{"compound": "defect chalcopyrite In2Te4Zn", "method": "LDA", "lattice constant a [Å]": 6.040, "lattice constant c [Å]": 12.18, "density [g/cm³]": 6.022, "mean distance to the nearest neighbour [Å]": 2.670, "shortest distance from Zn to its first shell of neighbours [Å]": 2.623, "longest distance from Zn to its first shell of neighbours [Å]": 2.623, "experiment": "a = 6.122, c = 12.24 Å (defect chalcopyrite, 298 K), density = 5.83 g/cm³ (defect chalcopyrite)"}
{"compound": "SnGeS2", "system": "sheet, +0.75% uniaxial strain in its plane, at right angles to a shortest lattice vector", "method": "PBE", "electron affinity [eV]": 3.86}
{"compound": "Al2N4TaW", "space_group": "P3m1", "method": "PET-MAD-S 1.6 (machine-learned potential)", "lowest optical phonon at the zone centre (negative if imaginary) [cm⁻¹]": 45.88}
{"compound": "BrNbSb", "space_group": "P3m1", "system": "biaxial ε∥ = +1%, (0001) plane", "method": "PBE+D3(BJ)", "lattice constant a [Å]": 3.276, "lattice constant c [Å]": 7.543, "density [g/cm³]": 6.978, "mean distance to the nearest neighbour [Å]": 2.743, "shortest distance from Sb to its first shell of neighbours [Å]": 2.963, "longest distance from Sb to its first shell of neighbours [Å]": 3.276}
{"compound": "Eu2MgO3", "space_group": "Immm", "system": "biaxial ε∥ = -1.6%, (010) plane", "method": "PBEsol", "net magnetic moment [μB/atom]": 2.33}
{"compound": "O2Sn", "space_group": "C222_1", "method": "PBE", "calculated smallest direct gap [eV]": 2.055, "experiment": "O2Sn (P42/mnm): band gap = 3.6 eV (0 K)"}
{"compound": "C", "space_group": "Fd-3m", "system": "+1% biaxial strain in the (001) plane", "method": "PBE", "lowest optical phonon at the zone centre (negative if imaginary) [cm⁻¹]": 1265, "mean electronic relative permittivity": 5.887, "long-wavelength refractive index (mean over directions)": 2.426, "birefringence (extraordinary less ordinary index)": -0.029, "experiment": "unstrained C (diamond, Fd-3m): electronic permittivity = 5.5 (table mostly at 300 K), refractive index = 2.41 (average index); unstrained C (graphite, P63/mmc): size of the birefringence = 0.5 (single crystal)"}
{"compound": "phenacite-type Ge3N4", "system": "biaxial ε∥ = +2%, (0001) plane", "method": "PBEsol", "static dielectric constant": 10.3, "experiment": "Ge3N4 (phase not stated): static permittivity = 6.5 (film)"}
{"compound": "scheelite-type AsO4Sm", "system": "uniaxial strain ε = -3.6% along [100]", "method": "r2SCAN", "largest spin moment on one atom [μB]": 4.820, "uniaxial stress, positive in tension [GPa]": -5.325}
{"compound": "Ca2O6OsV", "space_group": "P2_1/c", "method": "PBE+U", "lattice constant a [Å]": 5.428, "lattice constant b [Å]": 5.590, "lattice constant c [Å]": 9.405, "β of the conventional cell [°]": 124.9}
{"compound": "CoFeNiPt", "space_group": "Pmmm", "method": "r2SCAN", "net magnetic moment [μB/atom]": 1.49, "experiment": "Fe0.25Co0.25Ni0.25Pt0.25 (alloy, Fm-3m): saturation moment per atom = 1.456 μB (50 K, isothermal magnetization curve)"}
{"compound": "IrRu3", "space_group": "P-6m2", "method": "PBEsol", "volume [Å³/atom]": 13.5}